{"compound": "Co-Pd-Ni compound Co2PdNi", "space_group": "No. 166", "system": "-3% (0001) biaxial strain", "method": "MACE-MPA-0 (machine-learned potential)", "average volume per atom [Å³/atom]": 11.8}
{"compound": "ZrSe2", "system": "sheet, on the lattice of SnSe2", "method": "HSEsol", "computed bandgap [eV]": 1.25}
{"compound": "MoVS4 (molybdenum vanadium sulfide)", "space_group": "No. 187", "method": "PBEsol", "density of states N(E) averaged over approximately E_F ± 0.2 eV [states/eV per atom]": 0.377, "spin polarisation near the Fermi level [%]": -27.60, "largest local spin magnetic moment μ_spin [μ_B]": 0.661}
{"compound": "NaLiC2", "space_group": "C2/c", "system": "+1.5% biaxial strain in the (001) plane", "method": "MACE-MPA-0 (machine-learned potential)", "average volume per atom [Å³/atom]": 14.9}
{"compound": "Sr2BiTaO6 (strontium bismuth tantalum oxide)", "space_group": "No. 123", "method": "revPBE", "density of states N(E) averaged over approximately E_F ± 0.2 eV [states/eV per atom]": 0.094}
{"compound": "CsAgO (cesium silver oxide)", "space_group": "No. 139", "system": "+2% (001) biaxial strain", "method": "PBE", "strain energy [meV per atom]": 2.614, "mean in-plane stress (negative in compression) [GPa]": 0.695}
{"compound": "Sr2ZrHfO6 (strontium zirconium hafnium oxide)", "space_group": "No. 87", "method": "SevenNet-l3i5 (machine-learned potential)", "average volume per atom [Å³/atom]": 14.2}
{"compound": "WMo5Cr2N8", "space_group": "Cm", "method": "PBEsol", "density of states N(E) averaged over approximately E_F ± 0.4 eV [states/eV per atom]": 0.459}
{"compound": "Ga5AlN6 (gallium aluminum nitride)", "space_group": "No. 157", "method": "LDA", "average volume per atom [Å³/atom]": 11.0}
{"compound": "Cu2ScGaO4 (copper scandium gallium oxide)", "space_group": "No. 164", "method": "LDA", "remark": "doubtful", "harmonic mean of the directional hole effective masses [m_0]": 1.336}
{"compound": "pyrochroite MnH2O2", "space_group": "No. 164", "method": "HSE06", "remark": "not the ground state", "computed bandgap [eV]": 2.81}
{"compound": "monoclinic ZrO2", "experimental value": "smallest direct gap 5.3 eV (monoclinic, electron energy loss spectroscopy)", "method": "HSE06", "computed smallest direct gap [eV]": 5.278}